First-principles data

## MnPSe3 in #148
HSE06 results
computed direct band gap: 2.43 eV
expt.: optical gap = 2.27 eV (at an unstated temperature, by optical absorption)

## Rb2MnH6 in Fm-3m
HSE06 results
computed direct band gap: 4.51 eV

## ordered CdTe0.75S0.25 in #215
HSE06 results
computed direct band gap: 1.45 eV

## SnHgNa2S4 in #82
HSE06 results
computed direct band gap: 2.57 eV

## TaRuO4 in #109
r2SCANh results
computed direct band gap: 1.55 eV
volumetric mass density: 8.56 g/cm^3
ΔE vs. competing phases: 7 meV/atom

## HoSeBr in #59
HSE06 results
remark: 4f levels left out
computed direct band gap: 3.20 eV
computed band gap including spin-orbit coupling: 3.06 eV

## Cs2Te in #62
HSE06 results
computed direct band gap: 2.56 eV
computed band gap including spin-orbit coupling: 2.40 eV
expt.: band gap = 3.3 eV, band gap = 3.2 eV (p-type)

## Na2ZnPO5H in #14
HSE06 results
computed direct band gap: 5.64 eV

## Sb4As2Se3 in #12
HSE06 results
computed direct band gap: 0.10 eV
computed band gap including spin-orbit coupling: 0.00 eV

## CuC2O2N4H in #19
HSE06 results
computed direct band gap: 2.01 eV

## tetradymite (Bi14Te13S8) in R-3
HSE06 results
computed direct band gap: 0.83 eV
computed band gap including spin-orbit coupling: 0.06 eV

## Ga4AlN5 in I-4m2
HSE06 results
computed direct band gap: 3.41 eV
expt.: Al0.2Ga0.8N (alloy, wurtzite, P63mc): band gap = 3.88 eV (film, 295 K, optical transmission)

## NdAsO4 in I41/a
HSE06 results
remark: 4f levels left out
computed direct band gap: 6.23 eV
computed band gap including spin-orbit coupling: 6.22 eV

## AlSc3O6 in #148
r2SCANh results
computed direct band gap: 6.02 eV
volumetric mass density: 3.92 g/cm^3
ΔE vs. competing phases: 0 meV/atom

## HoKTe4 in #125
HSE06 results
remark: 4f levels left out
computed direct band gap: 1.61 eV
computed band gap including spin-orbit coupling: 0.58 eV

## Ba2Zr3S8 in C2/m
HSE06 results
computed direct band gap: 2.56 eV
computed band gap including spin-orbit coupling: 2.40 eV

## V2TiO4 in #2
r2SCANh results
computed direct band gap: 1.27 eV
volumetric mass density: 4.88 g/cm^3
ΔE vs. competing phases: 62 meV/atom

## CdInSbTe in Pmm2
HSE06 results
computed direct band gap: 0.55 eV
computed band gap including spin-orbit coupling: 0.40 eV

## SnSrN2 in #33
HSE06 results
computed direct band gap: 2.47 eV
computed band gap including spin-orbit coupling: 2.47 eV
volumetric mass density: 5.44 g/cm^3
ΔE vs. competing phases: 51 meV/atom

## NaCsTe in #129
HSE06 results
computed direct band gap: 2.89 eV
computed band gap including spin-orbit coupling: 2.54 eV

## LiInO2 in I41/amd
HSE06 results
computed direct band gap: 4.15 eV
computed band gap including spin-orbit coupling: 3.40 eV
volumetric mass density: 5.84 g/cm^3
ΔE vs. competing phases: -35 meV/atom
expt.: optical gap = 4.0 eV (from a Tauc plot, at an unstated temperature, by diffuse reflectance, on a powder)

## TaLaON2 in #69
r2SCANh results
computed direct band gap: 1.65 eV
computed band gap including spin-orbit coupling: 1.60 eV
volumetric mass density: 9.25 g/cm^3
ΔE vs. competing phases: 51 meV/atom
expt.: TaLaON2 (alloy, Imma): band gap = 2.0 eV (optical measurement); TaLaON2 (monoclinic perovskite, C2/m): band gap = 1.95 eV (powder, UV-vis diffuse reflectance)

## MnCaGeO4 in #62
HSE06 results
computed direct band gap: 3.47 eV
volumetric mass density: 4.07 g/cm^3
ΔE vs. competing phases: -22 meV/atom

## InSn2I5 in I4/mcm
HSE06 results
computed direct band gap: 2.12 eV